{"formula": "L10 AuCu", "sg": "P4/mmm, tetragonal", "case": "3 GPa", "experimental value": "AuCu (P4/mmm) at ambient pressure: volume = 14.39 Å³/atom (diffraction)", "xc": "DFT-PBE", "cell volume per atom [Å³/atom]": 14.7}
{"formula": "GaAl11", "sg": "Amm2, orthorhombic", "case": "[010]–[001] shear strain: +3.38%", "xc": "DFT-PBEsol", "theoretical band gap [eV]": 0.00}
{"formula": "Sn8S7Se", "sg": "Fmm2, orthorhombic", "case": "with the lattice vectors of Pb8S7Se", "xc": "DFT-HSE06", "theoretical band gap [eV]": 1.22}
{"formula": "Cd3MnTe4", "sg": "Pmm2, orthorhombic", "case": "+4.5% (001) biaxial strain", "xc": "B3LYP", "magnetic moment [μB per atom]": 0.00}
{"formula": "gallium selenide", "sg": "P-6m2, hexagonal", "experimental value": "C33 = 35.1 GPa (Brillouin scattering by Chiang et al.), C44 = 10.4 GPa (Brillouin scattering by Chiang et al.)", "xc": "DFT (LDA)", "second-order elastic constant C33 [GPa]": 29.48, "second-order elastic constant C44 [GPa]": 9.18}
{"formula": "Zn6S3SeTe2", "sg": "P3m1, trigonal", "xc": "PET-OMat-S (machine-learned potential)", "remark": "without LO-TO splitting", "highest phonon wavenumber at q = 0 (without LO–TO splitting) [cm^-1]": 314}
{"formula": "CsAuLiCl3", "sg": "Ama2, orthorhombic", "xc": "DFT-PBE", "formation energy per atom [eV per atom]": -1.33}
{"formula": "sodium oxide", "sg": "Fm-3m, cubic", "case": "uniaxially strained by +2.4% along [111]", "xc": "GW (G0W0@PBE)", "theoretical direct gap E_g,dir [eV]": 3.391}
{"formula": "In2Ga3As5", "sg": "R3m", "experimental value": "Ga0.6In0.4As (alloy, F-43m): band gap = 0.9 eV (polycrystal, direct, n-type, extrapolated to 0 K, optical absorption)", "xc": "DFT-r2SCAN", "theoretical direct gap E_g,dir [eV]": 0.219}
{"formula": "NaLiSiH6", "sg": "F-43m, cubic", "case": "uniaxially strained by +1% along [111]", "xc": "PET-OMAD-S (machine-learned potential)", "cell volume per atom [Å³/atom]": 9.7}
{"formula": "silica", "sg": "P3221, trigonal", "case": "9 GPa", "experimental value": "SiO2 (α-quartz, P3121) at ambient pressure: density = 2.6 g/cm³ (single crystal)", "xc": "DFT-PBE", "volumetric mass density [g cm⁻³]": 2.971, "⟨d_NN⟩ [Å]": 1.616, "shortest Si–X distance (X any atom) [Å]": 1.616}
{"formula": "beta-silicon nitride", "case": "[11-20]–[1-100] shear strain: +3%", "xc": "PET-OMAD-S (machine-learned potential)", "energy relative to the unstrained structure [meV atom⁻¹]": 3.094, "τ [GPa]": 3.147}